compound, space group, case, expt., theory, remark, result
Cu₂BeSiS₄(001) surface, I4̄2m, slab: large, -, the study of adsorption in HSE06 (starting from r2SCAN's structures), -, HSE06 adsorption energy of CO -0.80 eV
AuIn17Sb6S36, Pm, -, -, HSEsol, -, total magnetic moment per atom 0.00 μB per atom
Pa2AlC, P63/mmc, -, -, r²SCAN, -, E_form -0.23 eV atom⁻¹
BaFe2B2, I4/mmm, -, -, r²SCAN, -, E_form -0.06 eV atom⁻¹
HgZn3Te4, P-43m, -, -, r2SCAN+rVV10, -, modulus of elasticity in shear 21 GPa; Young's modulus 55 GPa
Cs2PtI6, Fm-3m, -, -, r²SCAN, -, total magnetic moment per atom 0.00 μB per atom
BaZr₄N₆, P2/c, He in an interstitial position (Heᵢ), -, r²SCAN, -, binding energy of a single interstitial He atom -0.14 eV; relaxation volume Ω_rel of an interstitial helium atom 0.6 Å^3; change in total magnetization of the cell upon insertion of one He atom 0.00 Bohr magnetons
rhombohedral praseodymium orthoaluminate, -, -, -, HSE, 4f levels left out, "computed smallest direct band-gap energy Eg,dir 5.55 eV"
Sr₂C₃, C2/m, -, -, r2SCAN+rVV10, -, total magnetic moment per atom 0.00 μB per atom
Li6MgCd3Sb2O12, P2, -, -, r²SCAN, -, electronic part of the relative permittivity at the r²SCAN level 3.77
Mg31HgSe31, P4mm, -, -, r2SCAN+rVV10, -, total magnetic moment per atom 0.00 μB per atom
Be₃ZnPo₄, P3m1, -, -, DD-RSH-CAM with spin-orbit coupling, -, computed band gap Eg 1.11 eV
Bi₂Mg₄O₉, Pbcn, -, -, r²SCAN, -, modulus of elasticity in shear 69 GPa; Young's modulus 176 GPa
Y₂Th₃N₆, C2/m, -, -, HSE, -, "computed smallest direct band-gap energy Eg,dir 2.25 eV; computed band gap with SOC 2.10 eV"
BaCaMgWO6, P1, -, -, r²SCAN, -, atomic volume 12.5 Å^3/atom
Y₂Ni₂O₇, Fd3̄m, "temperature: 300, carriers: electrons, doping: 19", -, r2SCAN+U, -, "ratio of the maximum n-type power factor along the best axis to the worst-axis power factor at the same carrier concentration (AMSET, 300 K) 1.0; peak n-type ZT at 300 K with an assumed lattice thermal conductivity 0.57; electron deformation potential 1.7 eV; AMSET input high-frequency relative permittivity 10.5; relative permittivity εr (static, AMSET input) 19.3"
CsNaPtTe₃, P2₁/m, -, -, HSE, -, computed band gap Eg 1.53 eV
scheelite-type potassium tetraoxorhenate(VII), -, -, -, HSE, -, "computed smallest direct band-gap energy Eg,dir 5.67 eV"
LiNbO3-type zinc tin trioxide, -, -, -, "the study of doping limits (r2SCAN, against HSE06's band edges)", -, n-type doping limit below the CBM -0.83 eV; VBM-referenced Fermi energy at the hole-doping limit 1.84 eV
Ca6MgO7, R-3, (3-2-12) surface, -, r²SCAN, -, surface formation energy 0.78 J m⁻²
Pd₃Pt₃Sn₂Si, P6̄2m, -, -, r²SCAN, -, total magnetic moment per atom 0.00 μB per atom
Rh₃CuGa₂, P3̄m1, -, -, r²SCAN, -, atomic volume 13.2 Å^3/atom
LiBaMg2MnO4(PO4)2, P-3, -, -, HSE, -, computed band gap Eg 2.11 eV
orthorhombic Ba2SiO4, Pnma, -, "formation enthalpy -2297 kJ/mol (298 K, calorimetry)", r²SCAN, -, E_form -3.26 eV atom⁻¹
Y₂Pd(107) surface, I4/mmm, -, -, r²SCAN, -, vacuum work function 3.07 eV
Cu₂Nb₃O₁₀, Pbcn, -, -, r²SCAN, the magnetic order is undecided, energy by which FM order is favored over the best competing order 0.0 meV per magnetic atom
In₂Se₃ (indium sesquiselenide), R3m, -, volume 27.25 Å³/atom (diffraction), r2SCAN+rVV10, -, atomic volume 27.4 Å^3/atom
MgInAlSnSb4, P222, -, -, HSE, -, "computed smallest direct band-gap energy Eg,dir 0.44 eV"
PaOs₂Si₂, I4/mmm, -, -, r²SCAN, -, modulus of elasticity in shear 110 GPa; Young's modulus 281 GPa
Li₂ScSiN₃, C2/m, NSP calculation, -, r²SCAN, -, E_form -1.23 eV atom⁻¹
V₃Co₄Be₇Si(111) surface, Fm3̄m, -, -, r²SCAN, -, surface formation energy 2.98 J m⁻²
Ni₃CuC, Pm3̄m, elements: metals, -, r²SCAN, -, ΔE for the lowest-energy site swap of two unlike atoms 0.98 eV